Compound, Symmetry, Method, Mean atomic volume [Å³/atom], measured
La4As2Se3, Immm, r2SCAN meta-GGA, 33, -
Lu6Hf3N10, C2/m, r2SCAN meta-GGA, 13, -
CuPtTe, P-3m1, r²SCAN+D4, 19, -
Zr3SnO8, Cmm2, r2SCAN meta-GGA, 11, -
SnICl, Pca21, r²SCAN+rVV10, 33, -
KLa2Au4, I4/mmm, DFT (PBEsol), 26, -
orthorhombic AgAlO2, -, r²SCAN+rVV10, 13, volume = 12.73 Å³/atom (diffraction)
ScPt3, P63/mmc, r2SCAN meta-GGA, 16, ScPt3 (Pm-3m): volume = 15.45 Å³/atom (diffraction)
Cs4Li3MgSbTe3, C2/m, r²SCAN+rVV10, 35, -
InGa2Sb3, Cmc21, r²SCANh, 30, -
NiIn8Se7, R3m, r²SCAN+rVV10, 27, -
Bi2Mg7Be16Te23, P1, HSEsol, 26, -
Sr2Cu2Ga, Immm, r2SCAN meta-GGA, 24, -
PbScInTeSe6, C2, r²SCAN+rVV10, 28, -
KAl7Si2F30, P-3, r2SCAN meta-GGA, 11, -
Tl2CdO2, R-3m, HSEsol, 20, -